DFT results

PBEsol run on Na2TiTeO6 (space group R3), -2.4% biaxial strain in the (0001) plane finished: lowest optical phonon at the zone centre (negative if imaginary) = 156.9 cm⁻¹
LDA run on Cu₂CdSnSeSTe₂ (space group Cm) finished: density of states within about 0.4 eV of the Fermi level = 0.143 states/eV per atom, highest zone-centre vibration of the computed cell = 292.4 cm⁻¹
PET-MAD-S 1.6 (machine-learned potential) run on WPt₂ (space group I4/mmm), same cell size and shape as TaPt₂ finished: lowest optical phonon at the zone centre (negative if imaginary) = 80.87 cm⁻¹
PET-MAD-S 1.6+D3(BJ) (machine-learned potential) run on Rb2GeCl2Br4 (space group C2/m) (remark: doubtful) finished: volume = 30 Å³/atom
rVV10 run on tungsten(IV) sulfide (space group P6₃mc) finished: density of states within about 0.2 eV of the Fermi level = 0.405 states/eV per atom
r2SCAN run on Cu₂Ni (space group Cmcm) finished: resistivity at 300 K = 3 μΩ cm
PBEsol run on Ag2CaSnCl6 (space group R3) (remark: without LO-TO splitting) finished: highest zone-center phonon = 229 cm-1
PBEsol run on PdF4 (space group Fdd2), +2.4% biaxial strain in the (001) plane, other dimensions held (remark: without LO-TO splitting) finished: highest zone-center phonon = 656 cm-1
MACE-MPA-0 (machine-learned potential) run on TlAsS₂ (space group R3m) finished: lowest optical phonon at the zone centre (negative if imaginary) = -55.77 cm⁻¹
PBEsol run on In3P2As (space group Imm2) (remark: without LO-TO splitting) finished: highest zone-center phonon = 322 cm-1
HSE12s run on PtAu₃ (space group Pmm2) finished: density of states within about 0.2 eV of the Fermi level = 0.296 states/eV per atom, mean Fermi velocity = 9.849 10⁵ m/s
r²SCAN+rVV10 run on rock-salt TiC (space group Fm-3m), +0.75% uniaxial strain along [001] finished: density of states within about 0.2 eV of the Fermi level = 0.128 states/eV per atom, Drude plasma energy (mean over directions) = 3.825 eV, Drude plasma energy (in the basal plane) = 3.820 eV, Drude plasma energy (along c) = 3.835 eV, resistivity times mean free path, ρλ (mean over directions) = 23.26 10⁻¹⁶ Ω m², resistivity times mean free path, ρλ (in the basal plane) = 23.28 10⁻¹⁶ Ω m²
SevenNet-l3i5 (machine-learned potential) run on Hf3TaCN3 (space group Pm-3m) finished: shear modulus (Hill average) = 128.3 GPa, Young's modulus (Hill average) = 333.8 GPa, elastic constant C11 = 533.4 GPa, elastic constant C12 = 153.2 GPa, elastic constant C44 = 98.09 GPa, Poisson's ratio (Hill average) = 0.301
PBEsol run on Sr₂Ag₂NiO₂Se₂ (space group I4/mmm) finished: formation energy = -1.3 eV/atom
Stillinger-Weber (force field) run on Cd5Hg2S6Se (space group Imm2), -2% uniaxial strain along [100] finished: lowest optical phonon at the zone centre (negative if imaginary) = 39.64 cm⁻¹
HISS run on CoZrF6 (space group R-3) finished: volume = 16 Å³/atom [experiment: volume = 15.07 Å³/atom (diffraction)]
r2SCAN run on HfNb2Mo3 (space group Amm2) finished: electron-phonon coupling constant λ = 0.587, electrons' mean free path at 300 K = 5.742 nm
vdW-DF3-opt2 run on CuGaSeTe (space group I2₁2₁2₁) finished: formation energy = -0.3 eV/atom
rVV10 run on Si5Ge3Sn2 (space group R3m) finished: density of states within about 0.2 eV of the Fermi level = 0.082 states/eV per atom
PET-MAD-S 1.6 (machine-learned potential) run on K₃Ag₃AsP (space group R3m) finished: shear modulus (Hill average) = 11.12 GPa, Young's modulus (Hill average) = 29.25 GPa, highest zone-centre vibration of the computed cell = 308.8 cm⁻¹, energy of mixing from K3Ag3P2 and K3Ag3As2 in the R-3m structure = 0.931 meV/atom, Poisson's ratio (Hill average) = 0.316, longitudinal speed of sound in a polycrystal = 3.140 km/s
HSE06+BSE run on BNbO4 (space group F-43m) finished: binding energy of the lowest direct exciton = 2.112 eV, energy of the lowest bright exciton = 4.433 eV, refractive index at 589 nm with excitons = 1.765
HSE06 run on CuAgIn2S4 (space group I-4) (remark: doubtful: it includes the strain energy of another functional's geometry) finished: energy of mixing from CuInS2 and AgInS2 in the I-42d structure = 6.749 meV/atom
HSE06 run on Cd₃Se₂Te (space group P3m1), (0001) in-plane biaxial strain of +1.5% (remark: without LO-TO splitting) finished: highest zone-center phonon = 192 cm-1
HSE06 run on Ir2MgAl (space group P4/mmm) finished: volume = 14 Å³/atom
HISS run on CsYIn₂Br₅Cl (space group P1) finished: calculated band gap = 4.2 eV
LDA run on ordered CoPSe₀.₇₅S₀.₂₅ (space group R3) finished: hole mass (harmonic mean over directions) = 0.458 m_e
PET-MAD-S 1.6 (machine-learned potential) run on PbHg2MgTe3S (space group P1) finished: elastic Debye temperature = 109.0 K
PET-OMAD-S+D3(BJ) (machine-learned potential) run on Ga₇As₂Sb₅ (space group R3m) finished: shear modulus (Hill average) = 28.82 GPa, Young's modulus (Hill average) = 73.69 GPa, elastic constant C11 = 98.76 GPa, elastic constant C12 = 35.33 GPa, elastic constant C13 = 29.83 GPa, elastic constant C33 = 111.3 GPa
HSE06 run on ordered Ti₀.₅Hf₀.₅S₀.₅Se₁.₅ (space group P3m1), under 1.5 GPa pressure (remark: doubtful) finished: calculated band gap = 0.4 eV
PBEsol run on Rh (space group P63/mmc), +2% biaxial strain in the (0001) plane finished: resistivity at 300 K = 9 μΩ cm [experiment: unstrained Rh (Fm-3m): resistivity = 4.51 μΩ cm (293 K, cold worked)]
PBEsol run on RbScGeBr₆ (space group P312) finished: formation energy = -1.5 eV/atom
HSE06 run on MoAu3Zn2 (space group P4/mmm), on the lattice of MoRh3Zn2 finished: calculated band gap = 0.0 eV